Within r²SCAN, the NaCu₃Ga₂Nb₂O₁₂(210) surface in Pn3̄, #201 is found to have a γ_surf of 1.25 J/m².
Within r²SCAN, the (110) surface of Mo4CrGe3 in I4/mcm is found to have a work function Φ of 4.71 eV.
Within r²SCAN, Y₃Ga₃Al₂O₁₂ garnet is found to have a shear modulus G of 101 GPa and a modulus of elasticity of 256 GPa.
Within evGW0 from r2SCAN, NiAs-type magnesium telluride is found to have an Eg^dir (evGW₀) of 3.49 eV. Measurements on MgTe (F-43m) find a band gap of 3.6 eV.